First-principles data

With r2SCAN+U, we obtain for Cs2BaMo2O8 (R-3m) a heat of formation of -2.4 eV atom⁻¹. When it is measured, the formation enthalpy is -3067 kJ/mol (298.15 K, solution calorimetry).

Calculations on Cu4 O1 (#15) with r²SCAN yield a heat of formation of -0.2 eV atom⁻¹.

Calculations on InAlO3 (R3c) (no spin) with r2SCAN+U yield a heat of formation of -2.6 eV atom⁻¹.

With r²SCAN, we obtain for the (112) face of Au1 Dy1 Pt1 (#107) a surface energy of 1.2 J m⁻².